| Crystal | Space group | System | Method | Remark | Result | experimental value |
|---|---|---|---|---|---|---|
| ordered Sr0.5Ca0.5S | P4/mmm | - | PBEsol | - | bulk modulus 57 GPa | - |
| GaAl2 | I4/mmm | - | PBEsol | - | density of states within about 0.2 eV of the Fermi energy 0.403 states/eV per atom | - |
| Ba2SnTiO6 | Fm-3m | - | PBE | - | computed electronic band gap 2.67 eV | - |
| WVSeTe3 | P3m1 | - | LDA | - | density of states within about 0.2 eV of the Fermi energy 0.417 states/eV per atom; electron spin polarization in an energy window around EF -29.67 %; max. atomic spin moment ms 0.614 μB | - |
| Mn3FePt12 | P4/mmm | - | PET-OMat-S (machine-learned potential) | - | volume per atom 15.1 Å³ per atom | - |
| tetragonal PTO | P4mm | - | PBEsol | - | low-frequency dielectric constant 77.6 | static permittivity = 190 (ceramic, bulk) |
| ordered Cd0.5Zn0.5S | Ima2 | biaxially strained by -3% in the (100) plane | r²SCAN | - | volume per atom 21.7 Å³ per atom | - |
| NbP | P-6m2 | - | PBEsol | - | density of states within about 0.2 eV of the Fermi energy 0.250 states/eV per atom; mean magnitude of the group velocity on the Fermi surface 3.230 10⁵ m/s; modulus of rigidity (Hill average) 120.3 GPa; modulus of elasticity (Hill average) 300.6 GPa; relative total energy (I41md phase taken as zero) 11.13 meV per atom; Hill-averaged Poisson ratio 0.250 | - |
| Sc2InN3 | C2/m | - | PBEsol | - | computed electronic band gap 1.40 eV | - |
| wurtzite ZnS | P63mc | -1.6% biaxial strain in the (0001) plane | PET-OMat-S (machine-learned potential) | - | volume per atom 19.8 Å³ per atom | unstrained ZnS (P63mc): volume = 19.81 Å³/atom (diffraction) |
| HfTaS2Se2 | P3m1 | - | PBE+D3(BJ) | - | ΔHf -1.22 eV/atom | - |
| PtLiSi | F-43m | - | optB88-vdW | - | density of states within about 0.2 eV of the Fermi energy 0.441 states/eV per atom; mean magnitude of the group velocity on the Fermi surface 8.251 10⁵ m/s | - |
| NbZrC2 | R-3m | - | PBE | - | density of states within about 0.2 eV of the Fermi energy 0.322 states/eV per atom; mean magnitude of the group velocity on the Fermi surface 6.244 10⁵ m/s; orientationally averaged unscreened plasma frequency 5.482 eV; intraband plasma energy for polarisation parallel to the basal plane 5.333 eV; Drude plasma frequency for light polarized along c 5.768 eV; orientation-averaged ρλ product 11.01 10⁻¹⁶ Ω m² | - |
| WCu | R-3m | - | PBEsol | - | lattice parameter a 2.678 Å; lattice parameter c 13.46 Å; crystallographic density Dx 14.74 g/cc; average nearest-neighbor distance ⟨dNN⟩ 2.678 Å; min. Cu–1NN distance 2.678 Å; longest Cu bond length in the first coordination shell 2.725 Å | - |
| CdHg2Zn3Se6 | Cm | - | PBE+D3 | - | volume per atom 25.8 Å³ per atom | - |
| kesterite copper zinc tin sulfide | - | - | PET-OMat-S (machine-learned potential) | - | lowest zone-centre optic mode frequency (negative when imaginary) 72.35 cm-1 | - |
| Ge2SbGaTe5 | P3m1 | P3m1 ordering, 40% unlike pairs | rVV10 | - | volume per atom 30.3 Å³ per atom | - |
| RuWO5 | I4mm | - | PBEsol | - | volume per atom 16.9 Å³ per atom | - |
| cubic potassium cadmium fluoride | - | - | HSE06@PBE | - | computed smallest direct gap 6.699 eV | - |
| HgSnSeTe | Ima2 | pressure: 1.5 GPa | PBE | - | volume per atom 27.6 Å³ per atom | - |
| AsCuS2 | P3m1 | - | HSEsol | - | computed smallest direct gap 1.453 eV | - |
| Sc2SeTe2 | - | ultrathin sheet | PBEsol | doubtful | ionization potential 5.33 eV | - |
| marcasite-type OsAs2 | - | biaxially strained by +1.5% in the (010) plane | r²SCAN | - | lowest zone-centre optic mode frequency (negative when imaginary) 136.7 cm-1 | - |
| Mo2SSe2Te | P3m1 | +1% biaxial strain in the (0001) plane | LDA | - | volume per atom 20.4 Å³ per atom | - |